First-principles data

intermetallic Sc4Ni2Zn (R-3m)
functional: r²SCAN
shear modulus: 28.0 GPa
Young's modulus: 75.7 GPa
Poisson ratio: 0.35
density: 4.75 g/cm³
hydrostatic bulk modulus: 85.7 GPa
universal anisotropy index: 1.7

Na4Mn2(P2O7)F6 (P2/c)
functional: r2SCAN+U
shear modulus: 22.7 GPa
Young's modulus: 59.9 GPa
Poisson ratio: 0.32
density: 3.20 g/cm³
hydrostatic bulk modulus: 52.1 GPa
universal anisotropy index: 1.5

Zn2(HPO3)2·5H2O (P-1)
functional: r²SCAN
shear modulus: 11.8 GPa
Young's modulus: 30.8 GPa
Poisson ratio: 0.31
density: 2.38 g/cm³
hydrostatic bulk modulus: 24.9 GPa
universal anisotropy index: 1.6

Ni4Cu2Si7 (nickel copper silicide) (C2/m)
functional: r²SCAN
shear modulus: 75.3 GPa
Young's modulus: 196 GPa
Poisson ratio: 0.30
density: 5.47 g/cm³
hydrostatic bulk modulus: 162 GPa
universal anisotropy index: 0.58

Mg2Au9 (C2/m)
functional: r²SCAN
shear modulus: 32.7 GPa
Young's modulus: 90.7 GPa
Poisson ratio: 0.39
density: 15.8 g/cm³
hydrostatic bulk modulus: 135 GPa
universal anisotropy index: 0.58

V2AuN (vanadium gold nitride) (R-3m)
functional: r²SCAN
shear modulus: 101 GPa
Young's modulus: 259 GPa
Poisson ratio: 0.28
density: 10.5 g/cm³
hydrostatic bulk modulus: 195 GPa
universal anisotropy index: 0.35

Pt6InGe (platinum indium germanide) (P4/mmm)
functional: r²SCAN
shear modulus: 63.2 GPa
Young's modulus: 173 GPa
Poisson ratio: 0.37
density: 18 g/cm³
hydrostatic bulk modulus: 225 GPa
universal anisotropy index: 0.29

La2Pd5Zn4 (Fmmm)
functional: r²SCAN
shear modulus: 35.8 GPa
Young's modulus: 96.3 GPa
Poisson ratio: 0.35
density: 8.52 g/cm³
hydrostatic bulk modulus: 103 GPa
universal anisotropy index: 0.25

Ti2Al6Si (titanium aluminum silicide) (C2/m)
functional: r²SCAN
shear modulus: 68.9 GPa
Young's modulus: 171 GPa
Poisson ratio: 0.24
density: 3.39 g/cm³
hydrostatic bulk modulus: 109 GPa
universal anisotropy index: 0.58

La4PtN2Te2 (C2/m)
functional: r2SCAN+rVV10
shear modulus: 28.7 GPa
Young's modulus: 74.2 GPa
Poisson ratio: 0.29
density: 7.20 g/cm³
hydrostatic bulk modulus: 59.0 GPa
universal anisotropy index: 0.19

2H-MoS2 (P63/mmc)
functional: r2SCAN+rVV10
shear modulus: 39.5 GPa
Young's modulus: 96.5 GPa
Poisson ratio: 0.22
density: 4.90 g/cm³
hydrostatic bulk modulus: 40.3 GPa
universal anisotropy index: 5.5
measured: Young's modulus = 200 GPa (bulk, approximate), density = 5060 kg/m³ (hexagonal, 298 K), bulk modulus = 53.4 GPa (powder, energy-dispersive synchrotron XRD in a diamond anvil cell)

TbNi2B2 (terbium nickel boride) (C2/c)
functional: r²SCAN
shear modulus: 72.6 GPa
Young's modulus: 191 GPa
Poisson ratio: 0.32
density: 8.22 g/cm³
hydrostatic bulk modulus: 173 GPa
universal anisotropy index: 0.85

Ca2RhSi (calcium rhodium silicide) (R3m)
functional: r2SCAN+rVV10
shear modulus: 12.2 GPa
Young's modulus: 32.9 GPa
Poisson ratio: 0.35
density: 3.19 g/cm³
hydrostatic bulk modulus: 32.8 GPa
universal anisotropy index: 2.8

intermetallic CaYIr (C2/m)
functional: r²SCAN
shear modulus: 23.4 GPa
Young's modulus: 59.8 GPa
Poisson ratio: 0.28
density: 6.68 g/cm³
hydrostatic bulk modulus: 36.9 GPa
universal anisotropy index: 2.1

Ba8AgAs5 (barium silver arsenide) (I-4)
functional: r2SCAN+rVV10
shear modulus: 18.9 GPa
Young's modulus: 47.2 GPa
Poisson ratio: 0.25
density: 5.32 g/cm³
hydrostatic bulk modulus: 31.4 GPa
universal anisotropy index: 0.40

intermetallic Zr4TiAg (P4/mmm)
functional: r²SCAN
shear modulus: 33.6 GPa
Young's modulus: 90.4 GPa
Poisson ratio: 0.35
density: 6.74 g/cm³
hydrostatic bulk modulus: 97.8 GPa
universal anisotropy index: 1.4

Sr2SnS4 (strontium tin sulfide) (Ama2)
functional: r2SCAN+rVV10
shear modulus: 19.4 GPa
Young's modulus: 49.8 GPa
Poisson ratio: 0.28
density: 3.75 g/cm³
hydrostatic bulk modulus: 36.6 GPa
universal anisotropy index: 0.34
measured: Sr2SnS4 (orthorhombic): density = 3.76 g/cm³ (X-ray density)

BaFeCr2O8 (P-1)
functional: r2SCAN+U
shear modulus: 23.0 GPa
Young's modulus: 50.7 GPa
Poisson ratio: 0.10
density: 3.91 g/cm³
hydrostatic bulk modulus: 17.3 GPa
universal anisotropy index: 2.0

intermetallic Mg3Ir4Sn (Pmmm)
functional: r²SCAN
shear modulus: 95.1 GPa
Young's modulus: 241 GPa
Poisson ratio: 0.27
density: 13.1 g/cm³
hydrostatic bulk modulus: 174 GPa
universal anisotropy index: 0.25

Ca5Co2Sc2O12 (C2)
functional: r2SCAN+U
shear modulus: 66.1 GPa
Young's modulus: 167 GPa
Poisson ratio: 0.26
density: 3.90 g/cm³
hydrostatic bulk modulus: 112 GPa
universal anisotropy index: 0.67

intermetallic Nb5VMn4 (P4/mmm)
functional: r²SCAN
shear modulus: 92.7 GPa
Young's modulus: 243 GPa
Poisson ratio: 0.31
density: 8.40 g/cm³
hydrostatic bulk modulus: 212 GPa
universal anisotropy index: 0.53

intermetallic ScPtAg (Cmcm)
functional: r²SCAN
shear modulus: 37.2 GPa
Young's modulus: 101 GPa
Poisson ratio: 0.36
density: 11 g/cm³
hydrostatic bulk modulus: 119 GPa
universal anisotropy index: 2.7

Ca5Ni17Ge8 (calcium nickel germanide) (Amm2)
functional: r²SCAN
shear modulus: 52.9 GPa
Young's modulus: 138 GPa
Poisson ratio: 0.31
density: 6.64 g/cm³
hydrostatic bulk modulus: 119 GPa
universal anisotropy index: 0.31

BiIn2CrO6 (bismuth indium chromium oxide) (R3)
functional: r2SCAN+U
shear modulus: 60.6 GPa
Young's modulus: 162 GPa
Poisson ratio: 0.34
density: 7.59 g/cm³
hydrostatic bulk modulus: 163 GPa
universal anisotropy index: 0.22

LiCuO2 (lithium copper oxide) (C2/m)
functional: r²SCAN
shear modulus: 49.0 GPa
Young's modulus: 125 GPa
Poisson ratio: 0.27
density: 4.58 g/cm³
hydrostatic bulk modulus: 76.3 GPa
universal anisotropy index: 3.4

intermetallic TiNbCr4 (F-43m)
functional: r²SCAN
shear modulus: 81.7 GPa
Young's modulus: 219 GPa
Poisson ratio: 0.34
density: 7.15 g/cm³
hydrostatic bulk modulus: 228 GPa
universal anisotropy index: 0.08

Ti10Ge3As3 (P-62m)
functional: r²SCAN
shear modulus: 64.3 GPa
Young's modulus: 167 GPa
Poisson ratio: 0.30
density: 6.01 g/cm³
hydrostatic bulk modulus: 138 GPa
universal anisotropy index: 0.57

NiFeNbO4F2 (Pm)
functional: r2SCAN+U
shear modulus: 71.0 GPa
Young's modulus: 186 GPa
Poisson ratio: 0.31
density: 5.09 g/cm³
hydrostatic bulk modulus: 158 GPa
universal anisotropy index: 1.4

intermetallic Y3Ru2 (I4/mmm)
functional: r2SCAN+rVV10
shear modulus: 36.7 GPa
Young's modulus: 95.3 GPa
Poisson ratio: 0.30
density: 6.93 g/cm³
hydrostatic bulk modulus: 75.3 GPa
universal anisotropy index: 0.92

Sc6CuSn2 (P-62m)
functional: r²SCAN
shear modulus: 34.6 GPa
Young's modulus: 89.7 GPa
Poisson ratio: 0.30
density: 4.69 g/cm³
hydrostatic bulk modulus: 71.0 GPa
universal anisotropy index: 3.6

C4H8AgNO2S (P212121)
functional: r2SCAN+rVV10
shear modulus: 9.1 GPa
Young's modulus: 23.9 GPa
Poisson ratio: 0.32
density: 2.51 g/cm³
hydrostatic bulk modulus: 17.3 GPa
universal anisotropy index: 3.2

intermetallic Nb6VMo5 (Immm)
functional: r²SCAN
shear modulus: 73.4 GPa
Young's modulus: 197 GPa
Poisson ratio: 0.34
density: 9.06 g/cm³
hydrostatic bulk modulus: 206 GPa
universal anisotropy index: 0.75